{"formula": "YbRe2", "sg": "P63/mmc, no. 194", "xc": "r²SCAN", "Yb 5d PDOS per atom integrated over occupied states": 2.2, "centre of gravity of the occupied Yb 5d states with respect to the Fermi energy [eV]": -2.47, "Yb 4f PDOS per atom integrated over occupied states": 13.5, "centre of gravity of the occupied Yb 4f states with respect to the Fermi energy [eV]": -0.51, "Re 5d PDOS per atom integrated over occupied states": 5.9, "centre of gravity of the occupied Re 5d states with respect to the Fermi energy [eV]": -2.62}
{"formula": "Ir2P", "sg": "Fm-3m", "xc": "r²SCAN", "incompressibility [GPa]": 303, "experiment": "bulk modulus 306 GPa (cubic anti-fluorite (CaF2-type), 300 K, synchrotron powder XRD in diamond anvil cell)"}
{"formula": "ScTi2In", "sg": "Ama2, no. 40", "xc": "r²SCAN", "mean Bader atomic volume of scandium [Å3]": 13.1, "mean Bader atomic volume of titanium [Å3]": 17.7, "mean Bader atomic volume of indium [Å3]": 32.0}
{"formula": "TiV4S8", "sg": "P63/mmc, no. 194", "xc": "r²SCAN", "elastic stiffness constant C11 [GPa]": 169, "elastic stiffness constant C12 [GPa]": 24.5, "elastic stiffness constant C13 [GPa]": 29.7, "elastic stiffness constant C33 [GPa]": 117, "elastic stiffness constant C44 [GPa]": 55.6}
{"formula": "HfMoSn", "sg": "I4mm, no. 107", "xc": "r²SCAN", "ρλ product along the least favorable axis [×10⁻¹⁶ Ω m²]": 246}
{"formula": "BaU2Te5", "sg": "I4/mcm, no. 140", "xc": "r²SCAN+rVV10", "effective mass of holes in the a–b plane [mₑ]": 0.34, "mh* along c [mₑ]": 0.97}
{"formula": "CaTiO3", "sg": "Cmcm, no. 63", "xc": "r²SCAN", "mh* along c [mₑ]": 1.2, "hole effective mass along the b axis [mₑ]": 1.4, "hole effective mass along the a axis [mₑ]": 12}
{"formula": "Ba4RhIr2O10", "sg": "Cmc21, no. 36", "xc": "r²SCAN", "Rh magnetic moment [Bohr magnetons]": 0.07}